According to SevenNet-l3i5 (machine-learned potential), YSi2NbO8 [No. 82] (remark: without LO-TO splitting) has a highest Γ-point phonon frequency of 832 cm^-1.
According to DFT-LDA, NaMoS3 [No. 221] (P = 3 GPa) (remark: without LO-TO splitting) has a highest Γ-point phonon frequency of 405 cm^-1.
According to AM05, In4Sb3As [P-43m] has a volume per atom of 33.8 Å³/atom.
According to GGA-PBE, Hf2NbTi2C5 [No. 160] (-1.5% (0001) biaxial strain) has an ε_⊥ (normal to the (0001) plane) of 0.833 %.
According to rigid-ion Morse (force field), BaTiO3 [Amm2] (at 4 GPa) has an enthalpy relative to the Pm-3m phase of 0.00 meV atom⁻¹.
According to rev-vdW-DF2, TiMoTe4 [P-6m2] (-1.5% biaxial strain in the (0001) plane) has a computed bandgap of 0.00 eV.
According to GGA-PBE, Li2MnF6 [No. 163] (ferromagnetic order) has a heat of formation of -2.67 eV atom⁻¹.
According to GGA-PBEsol, Co3PdNi3 [R3] has a density of states within about 0.2 eV of the Fermi energy of 1.045 states/eV per atom, an electron spin polarization in an energy window around E_F of -70.93 % and a largest atomic spin magnetic moment of 1.702 Bohr magnetons.
At the PBE+D3 level, a sheet of MgCaCl4 shows an electron affinity of 2.80 eV.
According to GGA-PBEsol, MnZnTe2 [No. 115] (biaxially strained by +1.5% in the (001) plane, cell otherwise fixed) has an electron effective mass m* of 0.69 m_0.
At the GGA-PBE level, HfZr2CN2 [No. 156] shows a DOS(E_F) of 0.314 states/eV per atom.
At the SevenNet-l3i5 (machine-learned potential) level, ScBiFe2O6 [No. 146] shows an elastic constant C44 of 57.05 GPa.
According to GGA-PBE, TiSnS4 [Imma] (-1% uniaxial strain along [010]) has an a of 6.982 angstrom, a length of lattice vector b of 7.361 angstrom, a cell parameter along the c axis of 10.44 angstrom, a density ρ of 3.652 g cm⁻³, a ⟨d_NN⟩ of 2.481 angstrom and a minimum distance from Ti to its nearest neighbors of 2.441 angstrom.
According to GGA-PBEsol, LaSc [No. 123] (-2% (001) biaxial strain) has a density of states within about 0.2 eV of the Fermi energy of 1.108 states/eV per atom and an avg. Fermi velocity v_F of 3.842 10⁵ m/s.
At the LAK level, Sn2Si3CGe4 [No. 160] shows a computed bandgap of 0.00 eV.
At the SevenNet-0 (machine-learned potential) level, KCdLuH6 [No. 156] (remark: doubtful: it relaxed to a cell whose proportions differ from the given one's by over 8%; without LO-TO splitting) shows a highest Γ-point phonon frequency of 1661 cm^-1.
According to PBE+U, Sr5V2SbO10 [No. 8] has a heat of formation of -2.85 eV atom⁻¹.
According to GGA-PBEsol, Fe2PtPd [Pmm2] (no spin) has a volume per atom of 12.4 Å³/atom.
At the GGA-PBE level, TiNbO4 [No. 166] shows a volume per atom of 10.0 Å³/atom.
At the GGA-PBEsol level, KI [No. 221] (+2.4% (110) biaxial strain) (remark: without LO-TO splitting) shows a highest Γ-point phonon frequency of 80 cm^-1. Measurements on KI (Fm-3m) find a highest zone-centre phonon of 101 cm⁻¹ (film, far-infrared transmission).
According to GGA-PBE, TiBiSc2O6 [No. 155] (P = 4 GPa) has an a of 5.577 angstrom, a cell parameter along the c axis of 13.85 angstrom, a density ρ of 5.911 g cm⁻³, a ⟨d_NN⟩ of 2.000 angstrom, a minimum distance from Ti to its nearest neighbors of 1.862 angstrom and a distance from Ti to its farthest first-shell neighbor of 1.862 angstrom.
At the GGA-PBEsol level, LuGaO3 [No. 156] (-3.6% (0001) biaxial strain) shows a density ρ of 8.195 g cm⁻³, a minimum distance from Ga to its nearest neighbors of 1.829 angstrom, a distance from Ga to its farthest first-shell neighbor of 1.891 angstrom and an ε_⊥ (normal to the (0001) plane) of 6.941 %. As measured, unstrained LuGaO3 (phase not stated) has a density of 8.8 g/cm³.
According to GGA-PBE, a sheet of AuBr has a computed lowest direct band-gap energy E_dir of 2.086 eV.
According to PET-OMat-S (machine-learned potential), SrPbCrNbO6 [No. 216] has a volume per atom of 12.9 Å³/atom.